Computed values

Formula; Symmetry; Case; Method; Remark; Result; experiment
Hf2AuAl3; R-3m; -; r2SCAN, for the best-conducting or the mean polarisation; above a zero of ε1 at 0.96 eV that is too damped to count; energy of the lowest plasmon for the best-conducting or the mean polarisation 17.76 eV; -
Ga3AlN4; Pm; -; G0W0 with the Wannier-Mott model (from r2SCAN); with the binding by the Wannier-Mott model; calculated optical gap by G0W0 and the Bethe-Salpeter equation 4.03 eV; Ga3AlN4 (alloy, P63mc): band gap = 3.95 eV (film, 106 nm, 300 K, spectroscopic ellipsometry)
sodium bismuth sulfide (NaBiS2); R-3m; -; hybrid DFT (HSE06); -; calculated band gap 2.13 eV; NaBiS2 (alloy, Fm-3m): band gap = 1.4 eV (nanostructure, optical absorption)
Cu2MgSiS4; Pmn21; -; Boltzmann equation in r2SCAN; -; "share of the lattice thermal conductivity that is tunnelling between modes in r2SCAN at 300 K 3.72 %; ratio of the best direction's lattice thermal conductivity to the worst's at 300 K by the Boltzmann equation in r2SCAN 1.28; lattice thermal conductivity in its worst direction at 300 K by the Boltzmann equation in r2SCAN 4.15 W/(m K); mean width of the phonons, as a share of their frequency, in r2SCAN at 300 K 2.7 %; mean lattice thermal conductivity at 300 K by the Boltzmann equation in r2SCAN 4.80 W/(m K)"; -
AgHg2AlTe4; I-42m; -; hybrid DFT (HSE06); -; lattice thermal conductivity in its best direction at 300 K by the Boltzmann equation in HSE06 1.25 W/(m K); -
BeRh2O4; Pnma; -; hybrid DFT (HSE06); -; net moment 0.00 μB per atom; -
BaYbCo4O7; Cc; -; r2SCAN+U+rVV10; -; "density 6.33 g/cm³; energy above competing phases 19 meV/atom"; -
TaMnPd6; P4/mmm; -; DFT (r2SCAN); -; "lightness L* 82; redness a* 2; yellowness b* 0.0; least plasma energy over polarisations 2.48 eV; ratio of the second-greatest to the greatest of the three principal plasma energies 0.96; share of sunlight that a flat surface absorbs 38 %"; -
Mo2O4(P2O7); Pnma; (101) surface; r2SCAN+U; -; ionization potential 8.45 eV; -
ZnTaO3; P-1; -; r2SCAN+rVV10; -; energy of formation -2.41 eV per atom; -
cesium silver antimony bromide double perovskite; -; -; r2SCAN+rVV10; -; "density 4.69 g/cm³; energy above competing phases -4 meV/atom; cohesive energy 2.88 eV/atom"; -
pyrochlore La2Hf2O7; Fd-3m; (111) surface; DFT (r2SCAN); may be polar; surface energy 1.57 J/m²; -